DFT results

HSE06@PBE run on InAl3O6 (space group Cm) finished: calculated band gap = 4.80 eV
HSE06 run on KY2CuS4 (space group #63) finished: calculated band gap = 1.87 eV
GW (G₀W₀@PBE) run on ZB InP, (110) in-plane biaxial strain of -1.2% finished: calculated band gap = 0.99 eV; vs measured: unstrained InP (zincblende, F-43m): band gap = 1.34 eV (300 K, direct)
PBE0 run on Cd2GaTaP4 (space group #25), with the lattice vectors of Cd2GaTaAs4 finished: calculated band gap = 1.46 eV
rev-vdW-DF2 run on ordered Cd0.5Hg0.5S0.75Se0.25 (space group #156) finished: calculated band gap = 0.00 eV
HSE06@PBE run on ordered In0.75Ga0.25Se (space group #6), -1.2% axial strain in the [100] direction finished: calculated band gap = 1.04 eV
LDA run on ordered Sn0.25Si0.75C (space group #215), +1% axial strain in the [111] direction finished: calculated band gap = 1.65 eV
PBE run on wurtzite GaN (space group P63mc), +1.5% biaxial strain in the (0001) plane finished: calculated band gap = 1.54 eV; vs measured: unstrained GaN (wurtzite, P63mc): band gap = 3.45 eV (298 K)
PBE+D3(BJ) run on orthorhombic MgSiN2 (space group Pna21), +2.4% biaxial strain in the (010) plane, other dimensions held finished: calculated band gap = 3.79 eV; vs measured: unstrained MgSiN2 (wurtzite-type superstructure, orthorhombic, Pna21): band gap = 5.6 eV (powder, X-ray absorption and emission spectroscopy)
HSE06@PBE run on CdTeMoO6 (space group #113), (001) in-plane biaxial strain of +1% finished: calculated band gap = 4.72 eV; vs measured: unstrained CdTeMoO6 (tetragonal, P-421m): band gap = 3.59 eV
revTPSS run on PdNiSi2 (space group #11) finished: calculated band gap = 0.00 eV
HSE06@PBE run on W2MoO9 (space group #164), (11-20) in-plane biaxial strain of +1.2% finished: calculated band gap = 1.95 eV